DFT results

When K₂VNbO₆ (Pm) is calculated with GGA-PBEsol, the energy of formation is -2.43 eV/atom. We ran r²SCANh on ScInAlN₃ (P3m1) (biaxially strained by +0.5% in the (0001) plane) and found that its calculated band gap is 2.85 eV. We ran RPBE on SrLa₂SnO₆ (P2₁/c) and found that its calculated smallest direct gap is 2.058 eV. When Al2PAs (R3m) (-2.4% biaxial strain in the (0001) plane) is calculated with GGA-PBE (remark: without LO-TO splitting), the top optical phonon is 428 cm-1. We ran revPBE on moncheite (platinum ditelluride) and found that its density of states within about 0.2 eV of the Fermi level is 0.414 states/eV per atom and its mean Fermi velocity is 5.005 10⁵ m/s. Measurements on KBe2BO3F2 (R32) at ambient pressure find a density of 2.4 g/cm³ (single crystal). We ran GGA-PBEsol on KBe₂BO₃F₂ (R32) (under 20 GPa) and found that its density is 3.495 g/cm³, its mean distance to the nearest neighbour is 1.552 Å, its shortest distance from F to its first shell of neighbours is 1.493 Å, its longest distance from F to its first shell of neighbours is 1.493 Å and its change in volume is -31.41 %. When ZrNiSi₂ (Pmn2₁) (biaxially strained by -0.75% in the (100) plane) is calculated with GGA-PBE, the density of states within about 0.2 eV of the Fermi level is 0.279 states/eV per atom, the energy relative to the unstrained cell is 1.058 meV/atom and the mean in-plane stress, positive in tension is -1.677 GPa. When InAlNSb (P3m1) is calculated with PBE+D3(BJ), the bulk modulus is 69 GPa. We ran PBE+U on NaYMn₂O₆ (Pmn2₁) and found that its largest spin moment on one atom is 3.160 μB. We ran GLLB-SC on Suzuki phase Li₆MgF₈ (remark: doubtful) and found that its hole mass (harmonic mean over directions) is 3.016 m_e. We ran PET-OMat-S (machine-learned potential) on ordered Mg₀.₅Cd₀.₅S₀.₂₅Te₀.₇₅ (Pmm2) (remark: without LO-TO splitting) and found that its top optical phonon is 314 cm-1. When Sr2NbTiO6 (P4/mmm) (+3% biaxial strain in the (001) plane) is calculated with r²SCAN, the calculated band gap is 0.00 eV. When CdMg₅O₆ (Cm) is calculated with GGA-PBE, the energy of formation is -2.46 eV/atom. When LiNbO3-type magnesium titanium trioxide (R3c) is calculated with GGA-PBEsol, the mean electron mass is 1.79 m_e. We ran SCAN on ordered Ga₀.₇₅Al₀.₂₅P₀.₅As₀.₅ (Cm) and found that its calculated band gap is 1.56 eV. When unstrained TiO2 (P42/mnm) is measured, the volume is 10.39 Å³/atom (diffraction). When TiO₂ (titanium(IV) oxide) (P3₁21) (+0.5% uniaxial deformation along [0001]) is calculated with PET-MAD-S 1.6+D3(BJ) (machine-learned potential), the volume is 19.6 Å³/atom.